With MS2, we obtain for rhombohedral CuCo (space group R-3m) (+1.5% uniaxial strain along [11-20], other dimensions held) a density of states within about 0.2 eV of the Fermi energy of 0.480 states/eV per atom, an average v_F of 5.607 10⁵ m/s, a spin polarization near the Fermi level of -35.25 % and a maximum atom-resolved spin moment of 1.830 μ_B.

With WC, we obtain for trigonal InAg3 (space group P-3m1) (+2.4% biaxial strain in the (0001) plane) a density of states within about 0.2 eV of the Fermi energy of 0.292 states/eV per atom.

Calculations on tetragonal Hf2CN (space group P4/mmm) (-0.8% biaxial strain in the (001) plane) with PBEsol yield a density of states within about 0.2 eV of the Fermi energy of 0.215 states/eV per atom, an average v_F of 9.088 10⁵ m/s, a strain energy E_s of 3.306 meV per atom and a mean in-plane normal stress in the tension-positive convention of -5.641 GPa.

Calculations on orthorhombic PdZrSi2 (space group Pmc2_1) with PBEsol yield a density of states within about 0.2 eV of the Fermi energy of 0.506 states/eV per atom.

Calculations on trigonal HfWS3Se (space group P3m1) (on the lattice of WTiS3Se) with PBE yield a density of states within about 0.2 eV of the Fermi energy of 0.230 states/eV per atom.

With PBEsol, we obtain for orthorhombic Al4CuRh (space group Cmmm) (at 10 GPa) a density of states within about 0.2 eV of the Fermi energy of 0.383 states/eV per atom.

Calculations on tetragonal InAuNiZr (space group P4mm) with PBE yield a density of states within about 0.2 eV of the Fermi energy of 0.436 states/eV per atom and an average v_F of 5.430 10⁵ m/s.

Calculations on orthorhombic AuInO (space group Cmme) (at 9 GPa) with PBEsol yield a density of states within about 0.2 eV of the Fermi energy of 0.122 states/eV per atom.

As measured, Sn (Fd-3m) has a C11 of 69 GPa (gray tin, 300 K), a C12 of 29.3 GPa (inelastic neutron scattering) and a C44 of 36.2 GPa (gray tin). As measured, Sn (body-centred tetragonal, I41/amd) has a Young's modulus of 55 GPa. As measured, Sn (tetragonal, I41/amd) has a shear modulus of 18 GPa (298 K). With rVV10, we obtain for gray tin (Sn) a density of states within about 0.2 eV of the Fermi energy of 0.117 states/eV per atom, a polycrystalline shear modulus in the Voigt-Reuss-Hill approximation of 18.39 GPa, a Hill Young's modulus E_H of 47.01 GPa, an elastic stiffness c11 of 51.91 GPa, an elastic stiffness c12 of 27.02 GPa and an elastic stiffness c44 of 23.90 GPa.

Calculations on CrB-type NiZr (-2.4% biaxial strain in the (001) plane) with r2SCAN yield a density of states within about 0.2 eV of the Fermi energy of 0.572 states/eV per atom, an average v_F of 3.319 10⁵ m/s, a strain energy E_s of 10.93 meV per atom and a mean in-plane normal stress in the tension-positive convention of -4.222 GPa.

Calculations on orthorhombic CSi3 (space group Fmm2) with PBE yield a density of states within about 0.2 eV of the Fermi energy of 0.114 states/eV per atom, a polycrystalline shear modulus in the Voigt-Reuss-Hill approximation of 65.29 GPa and a Hill Young's modulus E_H of 165.2 GPa.

With PBEsol, we obtain for orthorhombic Co5Fe3 (space group Pmm2) (remark: doubtful) a density of states within about 0.2 eV of the Fermi energy of 1.702 states/eV per atom, a spin polarization near the Fermi level of 27.06 % and a maximum atom-resolved spin moment of 1.519 μ_B.

With optB88-vdW, we obtain for cubic Rh2LiAs (space group Fm-3m) (at 6 GPa) a density of states within about 0.2 eV of the Fermi energy of 0.572 states/eV per atom and an average v_F of 2.751 10⁵ m/s.

Calculations on CsCl-type AgLi (space group Pm-3m) with PBE+SOC yield a density of states within about 0.2 eV of the Fermi energy of 0.291 states/eV per atom.

Calculations on orthorhombic Si4C3Ge (space group Amm2) (+0.8% uniaxial strain along [010]) with AM05 yield a density of states within about 0.2 eV of the Fermi energy of 0.102 states/eV per atom.

With PBEsol, we obtain for CePtBi (space group F-43m) (remark: doubtful) a density of states within about 0.2 eV of the Fermi energy of 1.732 states/eV per atom and a spin polarization near the Fermi level of 88.00 %.

Calculations on rhombohedral FeRuBi2O6 (space group R3) (+3% biaxial strain in the (0001) plane) with PBEsol yield a density of states within about 0.2 eV of the Fermi energy of 0.642 states/eV per atom, a spin polarization near the Fermi level of 19.11 %, a maximum atom-resolved spin moment of 3.616 μ_B, a strain energy E_s of 16.38 meV per atom and a mean in-plane normal stress in the tension-positive convention of 7.495 GPa.

With PBEsol, we obtain for ZnWF6 (space group R-3) a density of states within about 0.2 eV of the Fermi energy of 1.601 states/eV per atom.

With PBE, we obtain for rhombohedral HfTiCN (space group R3m) (+1% uniaxial strain along [11-20], other dimensions held) a density of states within about 0.2 eV of the Fermi energy of 0.315 states/eV per atom, an average v_F of 6.351 10⁵ m/s, a strain energy E_s of 1.618 meV per atom and an applied uniaxial stress (σ > 0 for tension) of 4.795 GPa.

With WC, we obtain for hexagonal MoHfN2 (space group P-6m2) a density of states within about 0.2 eV of the Fermi energy of 0.443 states/eV per atom and an average v_F of 4.754 10⁵ m/s.

With r2SCAN+rVV10, we obtain for Nb2VRe (space group P2/m) (+2% uniaxial strain along [010], other dimensions held) a density of states within about 0.2 eV of the Fermi energy of 0.778 states/eV per atom and an average v_F of 4.852 10⁵ m/s.

Calculations on monoclinic Ni3PtGeSi3 (space group Pm) (+4.5% biaxial strain in the (010) plane) with WC yield a density of states within about 0.2 eV of the Fermi energy of 0.351 states/eV per atom.

With PBEsol, we obtain for trigonal ordered Ge1.5Si0.5C (space group P3m1) (at 0.5 GPa) a density of states within about 0.2 eV of the Fermi energy of 0.297 states/eV per atom.

With r2SCAN+rVV10, we obtain for rhombohedral SbGaSeTe2 (space group R3m) a density of states within about 0.2 eV of the Fermi energy of 0.137 states/eV per atom.